DFT results

crystal; symmetry; case; theory; remark; result; experimental value
Pd3Sb2S2 (001); #12; -; DFT-r2SCAN; -; work function φ 4.94 eV; -
rock-salt LaS; -; -; r²SCAN+rVV10; -; bulk elastic modulus 88 GPa; bulk modulus = 83 GPa (fcc)
LN-type ZnSnO3 (10-10); -; -; r²SCAN+rVV10; -; "semilocal ionization energy 7.00 eV; electron affinity at the semilocal level 5.00 eV"; -
Ag2Se; #62; -; QSGW with the vertex; -; "vertex-corrected QSGW band gap 0.20 eV; smallest direct gap in vertex-corrected quasiparticle self-consistent GW 0.34 eV"; Ag2Se (P212121): band gap = 0.08 eV (293 K), band gap = 0.2 eV (polycrystal)
BaPtAs2 (010); #63; -; the study of adsorption in HSE06+D4 (starting from r²SCAN's structures); at this coverage; "adsorption energy of hydrogen from HSE06 with the D4 dispersion correction 0.65 eV; HSE06+D4 adsorption energy difference (H minus S) 1.00 eV"; -
Bi3OsTa12O36; #8; -; DFT-HSE06; -; calculated E_gap 2.72 eV; -
Y2MnOs3; #194; -; DFT-r2SCAN; -; "theoretical density 12.44 g/cm3; energy relative to the most stable decomposition products -18 meV atom⁻¹; cohesion energy 6.30 eV/atom; DOS at E_F 0.79 per eV per atom"; -
Ba3US7; #44; -; DFT-r2SCAN; -; calculated minimum vertical gap between the valence and conduction bands 0.78 eV; -
Li2BeSiO4; #7; -; DFT-HSE06; -; calculated minimum vertical gap between the valence and conduction bands 8.37 eV; -
HgGa4As4S; #8; face: (5 1 0); r²SCAN+rVV10; -; flatness of the minimum-surface-energy crystal shape 1.08; -
Hf4S; #13; -; DFT-r2SCAN; -; "Wulff shape elongation 1.04; flatness of the minimum-surface-energy crystal shape 1.08; dominant facet family's share of the equilibrium crystal shape (ECS) area 34.6 %; ⟨γ⟩_Wulff 1.57 J/m²; E_f of a 5 nm nanoparticle -0.355 eV/atom; sphericity of the equilibrium crystal shape 0.91"; -
ordered MgTe0.5Se0.5; #160; -; DD-r²SCANH with spin-orbit coupling; -; calculated E_gap 3.14 eV; -
DyPd4P2; #136; -; DFT-r2SCAN; 4f moments left out; net magnetization 0.00 Bohr magnetons per atom; -
Mn4FeCo3; #71; -; DFT-r2SCAN; -; net magnetization 0.00 Bohr magnetons per atom; -
Cu2SiTe3; #9; -; the study of doping limits (r²SCAN+rVV10, against HSE06's band edges); -; "E_C − E_F at the n-type doping limit 0.632 eV; p-type doping limit above the VBM -0.72 eV"; -
TmIr2; #227; -; DFT-r2SCAN; -; "theoretical density 17.58 g/cm3; DOS at E_F 0.54 per eV per atom"; -
Ca3Au3In (010); #63; -; DFT-r2SCAN; -; work function φ 2.41 eV; -
Zr6N5; C2/m; (131) surface; the study of adsorption in HSE06+D4 (starting from r²SCAN's structures); -; "adsorption energy of hydrogen from HSE06 with the D4 dispersion correction -0.74 eV; HSE06-D4 adsorption energy of OH -1.47 eV; E_ads(H) − E_ads(OH) (HSE06+D4) 0.73 eV"; -
B2 FeSi; -; -; DFT-PBEsol; -; "theoretical density 6.84 g/cm3; energy relative to the most stable decomposition products 8 meV atom⁻¹; DOS at E_F 0.23 per eV per atom"; FeSi (P213): density = 6.16 g/cm³ (X-ray)
MgHfSb; I4/mmm; -; DFT-r2SCAN; -; calculated E_gap 0.00 eV; -
ordered MgTe0.25Se0.5S0.25; #160; -; G₀W₀@r²SCAN; -; calculated G₀W₀ quasiparticle band gap 1.89 eV; -
Ba16Mn7TiO32; C2/m; -; r²SCAN+U; the magnetic order is undecided; "largest site-resolved magnetic moment 2.63 Bohr magnetons; magnetisation μ_0M 0.04 T; energy change from FM to the most stable non-FM ordering -26 meV per magnetic atom"; -
V2O3; C2/c; -; DFT-HSE06; -; "bulk modulus calculated with the HSE06 hybrid functional 226 GPa; shear modulus (HSE06) 97 GPa; Young's modulus calculated with HSE06 255 GPa"; "V2O3 (R-3c): bulk modulus = 173.5 GPa; V2O3 (α-Al2O3 type (trigonal), R-3c): shear modulus = 81.2 GPa (single crystal, 298 K, Hill average, ultrasonic pulse)"
La4Ir; #141; -; DFT-PBEsol; -; bulk elastic modulus 38 GPa; -
LaGeS3; #14; -; DD-r²SCANH with spin-orbit coupling; -; calculated E_gap 3.19 eV; -
Gd3GaO; #221; -; r²SCAN+rVV10; -; net magnetization 0.00 Bohr magnetons per atom; -
BiPS4; Ibca; -; DFT-HSE06; -; "calculated minimum vertical gap between the valence and conduction bands 2.29 eV; calculated SOC-corrected band gap 1.87 eV"; -
In2TeSe4 (121); #87; -; r²SCAN+rVV10; -; specific surface energy 0.43 J/m²; -
NbMo; Fd-3m; (111) surface; DFT-r2SCAN; -; specific surface energy 2.96 J/m²; -
KBaBiWO6; #216; -; DFT-HSE06; -; calculated minimum vertical gap between the valence and conduction bands 2.98 eV; -
NiSO4; Cmcm; -; DFT-HSE06; -; calculated minimum vertical gap between the valence and conduction bands 5.32 eV; -
MnNi3Ge2; #11; -; DFT-r2SCAN; -; bulk elastic modulus 144 GPa; -